Experimentally, TiO2 (P42/mnm) has a C33 of 480 GPa, a C44 of 126 GPa (rutile, single crystal, 298 K) and a Poisson's ratio of 0.278 (rutile, single crystal, 298 K, Hill average from single-crystal constants, ultrasonic pulse).
Q: What does BLYP give for rutile (titanium(IV) oxide)?
A: The elastic modulus C33 is 447.5 GPa, the elastic modulus C44 is 112.4 GPa and the polycrystalline Poisson's ratio ν (Hill average) is 0.272.

Task: estimate the GGA-PBE result for B2 AlNi in Pm-3m.
Answer: DOS within ~0.2 eV of E_F 0.420 states/eV per atom, mean Fermi velocity ⟨v_F⟩ 7.333 10⁵ m/s, direction-averaged ω_p 7.128 eV and direction-averaged ρλ 7.428 10⁻¹⁶ Ω m²

Q: What does GGA-PBE give for rhombohedral LaBa2SbO6 in R-3 ((0001) in-plane biaxial strain of +2%) (remark: doubtful)?
A: The effective mass of electrons is 0.68 mₑ.

Q: What does HSE give for trigonal Sn3ZrSe8 in P-3m1?
A: The calculated smallest valence-to-conduction band gap at the same k-point is 1.387 eV.